Calculated properties

Compound & Symmetry & System & Method & Theoretical fundamental gap at the DD-RSH-CAM level [eV] & lab value \\
\hline
La$_{3}$CuSiS$_{7}$ & P6$_{3}$ & - & DD-RSH-CAM & 3.02 & - \\
NaTl$_{3}$Se$_{4}$ & P4/mcc & - & DD-RSH-CAM & 1.63 & - \\
Cd$_{3}$BeS$_{4}$ & Pmn2$_{1}$ & - & DD-RSH-CAM & 3.34 & - \\
ZrSi$_{2}$O$_{6}$ & C2/c & - & DD-RSH-CAM & 9.18 & - \\
aragonite-type strontium carbonate & - & - & DD-RSH-CAM & 9.39 & - \\
ZnGa$_{2}$GeN$_{4}$ & Pmn2$_{1}$ & against: GaN & DD-RSH-CAM & 3.75 & ZnGa2GeN4 (alloy, P63mc): band gap 3.02 eV \\